La2Hf3O9 in Pmc21
functional: DFT-r2SCAN
calculated band gap: 4.68 eV

NaCuZrS3 in Cmcm
functional: DFT-HSE06
calculated band gap: 1.40 eV
experiment: band gap = 1.4 eV (powder, diffuse reflectance)

NiTl in P6/mmm, hexagonal
functional: r²SCAN+rVV10
calculated band gap: 0.00 eV

GaLi2Ni in F-43m, cubic
functional: DFT-PBEsol
calculated band gap: 0.00 eV

lanthanum oxide iodide in P4/nmm, tetragonal
functional: DFT-HSE06
calculated band gap: 4.70 eV
experiment: optical gap = 4.82 eV (powder, diffuse reflectance edge)

hafnium carbodiimide in C2/c, monoclinic
functional: DFT-HSE06
calculated band gap: 3.44 eV

MoPtTi2 in Fm-3m, cubic
functional: DFT-r2SCAN
calculated band gap: 0.00 eV

K5Au2AsO4 in P-42m, start: r²SCAN
functional: GW (G0W0 from r²SCAN)
calculated band gap: 2.60 eV

Cs2MgO6Se2 in R-3m, rhombohedral
functional: DFT-HSE06
calculated band gap: 6.00 eV

KCu4P2 in P63/mmc
functional: r²SCAN+rVV10
calculated band gap: 0.00 eV

arsenous iodide in P6_3/mmc, hexagonal
functional: r²SCAN+D4
calculated band gap: 1.45 eV
experiment: AsI3 (R-3): band gap = 2.54 eV (single crystal, linear extrapolation to 0 K)

CaO2 in Pa-3
functional: DFT-HSE06
calculated band gap: 5.74 eV

Na2H2SeS in Pmc21
functional: DFT-HSE06
calculated band gap: 3.80 eV

BaCaHg in I4mm, tetragonal
functional: DFT-r2SCAN
calculated band gap: 0.00 eV

NaBF4 in I41/a
functional: DFT-HSE06
calculated band gap: 10.50 eV

AsBeHSr in P3m1, trigonal
functional: DD-r²SCANH with spin-orbit coupling
calculated band gap: 2.44 eV

RbAlSe2 in C2/c
functional: DFT-HSE06
calculated band gap: 3.67 eV

CaHg2O2 in R-3m, rhombohedral
functional: G0W0 with spin-orbit coupling
calculated band gap: 2.26 eV

delafossite AgO2Rh in R-3m, rhombohedral
functional: DD-r²SCANH with spin-orbit coupling
calculated band gap: 1.73 eV
experiment: band gap = 1.7 eV (powder, diffuse reflectance)

Nb3Se2 in I4/mmm, tetragonal
functional: optB86b-vdW
calculated band gap: 0.00 eV

Ag3O in R-3c, rhombohedral
functional: DFT-r2SCAN
calculated band gap: 0.00 eV

BaH3INa2 in I4mm, tetragonal
functional: DFT-HSE06
calculated band gap: 4.09 eV

As4CdSi2Zn in I-4, tetragonal
functional: DD-RSH-CAM with spin-orbit coupling
calculated band gap: 1.79 eV

Ca3Ga2O8Ti in Pc, monoclinic
functional: DFT-r2SCAN
calculated band gap: 2.12 eV

CaO6Sn2Zn in R3, rhombohedral
functional: DFT-HSE06
calculated band gap: 3.74 eV

HfAuBe in P63/mmc
functional: DFT-r2SCAN
calculated band gap: 0.00 eV

Al2Cu4Pd in I4/mmm, tetragonal
functional: DFT-PBEsol
calculated band gap: 0.00 eV

AgAu2RbTe2 in C2/m, monoclinic
functional: DFT-HSE06
calculated band gap: 1.60 eV

GeNi2PY in I4mm, tetragonal
functional: DFT-r2SCAN
calculated band gap: 0.00 eV

Nb4MoTe4 in I4/m
functional: DFT-r2SCAN
calculated band gap: 0.25 eV

BeNaP in P6_3/mmc, hexagonal
functional: GW (G0W0 from r²SCAN)
calculated band gap: 2.65 eV

FeSe2Sn in Pmmn, orthorhombic
functional: DFT-HSE06
calculated band gap: 0.39 eV